First-principles data

At the r2SCAN level, Ga6O (R-3m) shows a density of 5.032 g/cm³, a mean distance to the nearest neighbour of 2.104 Å, a lattice constant a of 7.348 Å, a lattice constant c of 18.39 Å and a mean distance from the Ga site to its first shell of neighbours of 2.480 Å.
According to rev-vdW-DF2, Mo3VTe8 (P-6m2) (-1.5% biaxial strain in the (0001) plane) has a net magnetic moment of 0.1 μB/atom.
According to MACE-MPA-0 (machine-learned potential), PtPd2 (I4/mmm, no. 139) (remark: without LO-TO splitting) has a highest zone-center phonon frequency of 189 cm-1.
According to PBE+D3(BJ), Mo3SnS8 (Imm2, no. 44) has a longest distance from S to its first shell of neighbours of 2.573 Å.
According to PBEsol, ScAlN2 (P4/mmm, no. 123) has a shear modulus (Hill average) of 178.1 GPa, a Young's modulus (Hill average) of 423.4 GPa, an elastic constant C11 of 487.6 GPa, an elastic constant C12 of 64.10 GPa and an elastic constant C13 of 132.9 GPa.
At the PBEsol+D3 level, CO2 (carbon dioxide) (C2/c, no. 15) shows a formation energy of -1.0 eV/atom.
Measurements on unstrained CeS (Fm-3m) find a bulk modulus of 82 GPa (static compression). At the PBEsol level, CeS (Fm-3m) (on the lattice of LaS) shows a bulk modulus of 50 GPa.
According to PET-OMAD-S (machine-learned potential), ZrCo3B2 (P6/mmm, no. 191) (-1% uniaxial strain along [11-20]) (remark: without LO-TO splitting) has a highest zone-center phonon frequency of 651 cm-1.
According to LDA, Mo4S3Se2Te3 (Pm, no. 6) has a hole mass (harmonic mean over directions) of 1.347 m_e.
At the HSE06 level, a two-dimensional (2D) nanosheet of WMoO6 (remark: doubtful) shows an ionization energy of 9.9 eV.
As measured, InTe (P63/mmc) has a band gap of 1.8 eV (film, 2 layers, scanning tunnelling spectroscopy). According to HSE06@PBE, InTe (P63/mmc) has a computed band gap of 0.7 eV.
At the GW (G0W0@PBE) level, Al4TeSeS2 (P3m1, no. 156) (+1.5% biaxial strain in the (0001) plane, other dimensions held) shows a computed band gap of 1.6 eV.
At the PBEsol level, Ge3SiO8 (C2/m, no. 12) shows a hole mass (harmonic mean over directions) of 1.269 m_e.
As measured, unstrained MgTiO3 (geikielite, R-3) has a band gap of 3.7 eV. According to PBEsol, geikielite (magnesium metatitanate) (+1% biaxial strain in the (0001) plane) has a computed band gap of 3.5 eV.
According to PBE, Ni5Se8 (C2/m, no. 12) has a lattice constant a of 10.23 Å, a lattice constant b of 7.211 Å, a lattice constant c of 8.043 Å, a density of 6.642 g/cm³, a mean distance to the nearest neighbour of 2.407 Å and a β of the conventional cell of 128.8 °.
According to PBE, a sheet of In2Te3 (on the lattice of Sb2Te3) has an electron affinity of 4.1 eV.